crystal; symmetry; system; theory; remark; result; measured
KGaSe2; I4/mcm; -; r²SCAN+rVV10; -; atomic volume 26 Å^3/atom; -
Na8GdGa5Ge6O24(BH4)2; P-4; -; PBE0; the magnetic order is undecided; "maximum magnetic moment on an individual atom 6.81 μB; μ_0M_s 0.10 T"; -
Sn2Pd4Cs3; No. 42; -; r²SCAN+rVV10; -; atomic volume 39 Å^3/atom; -
(101) IrTaB surface; No. 62; -; r²SCAN; -; specific surface energy 2.9 J/m²; -
Ta2Se; No. 130; -; r²SCAN+rVV10; -; atomic volume 20 Å^3/atom; Ta2Se (P4/nmm): volume 18.67 Å³/atom (diffraction)
GdNaRb2H6; No. 225; -; r²SCAN+U ΔSCF, scaled to measurement; -; estimated E_abs (Ce³⁺, lowest 4f→5d) 2.12 eV; -
ZrNiSb; Pnma; compare: mixture; RPBE against the same mixture relaxed again; -; RPBE energy relative to the mixture of competing phases 29 meV/atom; -
Al8Ir2Ni7Si2; No. 166; -; r²SCAN; -; "ρ 7.48 g/cc; decomposition energy (negative if stable) 40 meV/atom; cohesive energy per atom 5.14 eV/atom; N(E_F) 0.32 per eV per atom"; -
Rb8WP4; Fd-3m; -; a learned potential, on slabs that it relaxed and DFT didn't; -; "mean surface energy γ of the equilibrium morphology (slabs relaxed by ML force field, not by DFT) 0.20 J/m²; area fraction of the dominant facet family in the Wulff shape (MLIP-relaxed slabs, no DFT relaxation) 84 %; flatness of the equilibrium crystal shape from slabs relaxed with a machine-learning potential rather than DFT 1; elongation of the Wulff polyhedron based on surface slabs relaxed by a machine-learned force field instead of DFT 1; Wulff particle sphericity Ψ (surface slabs relaxed by a machine-learning force field, not DFT) 0.89"; -
Pu2Ba2KO6F; No. 36; -; r²SCAN+rVV10; -; "ρ 7.12 g/cc; decomposition energy (negative if stable) 104 meV/atom; cohesive energy per atom 5.78 eV/atom"; -
GaZnNi8Mg18Sb8Te12; No. 6; -; r²SCAN+rVV10; -; "ρ 5.57 g/cc; decomposition energy (negative if stable) 46 meV/atom; cohesive energy per atom 3.36 eV/atom; N(E_F) 0.22 per eV per atom"; -
Ca2SrB12O21; No. 31; -; r²SCAN; -; "ρ 3.57 g/cc; decomposition energy (negative if stable) 5 meV/atom; cohesive energy per atom 6.69 eV/atom"; -
Hg2K; No. 191; -; r²SCAN; -; magnetic moment per atom 0.0 μB/atom; -
Ga3Al5O12; R3; -; r²SCAN; -; enthalpy of formation -2.8 eV/atom; -
V4Ta4CrSr7O24; No. 35; -; HSE06; -; enthalpy of formation -3.0 eV/atom; -
SnInSbTe; No. 160; -; r²SCAN+rVV10; -; bulk modulus B 53 GPa; -
NiNb2O6 (nickel niobate); No. 136; -; r²SCAN+U; -; magnetic moment per atom 0.0 μB/atom; -
OsSeS; Pmn21; -; HSE06; -; "calculated E_g^dir 1.12 eV; calculated E_gap with SO coupling 0.66 eV"; -
Al2Sr3N4; No. 52; -; r²SCAN+rVV10; -; atomic volume 16 Å^3/atom; -
CuReO4 (copper(I) perrhenate); No. 13; -; r²SCAN; -; enthalpy of formation -1.4 eV/atom; -
HfNb3Se2; C2/m; (001) surface; r²SCAN+rVV10; -; specific surface energy 0.6 J/m²; -
Mo3NaSe3; No. 176; -; HSEsol; -; enthalpy of formation -0.8 eV/atom; -
Pb2K2O3; No. 199; -; HSE06; -; calculated bandgap 2.3 eV; -
ZnBe3O4; I-42m; -; r²SCAN+rVV10; -; atomic volume 8 Å^3/atom; -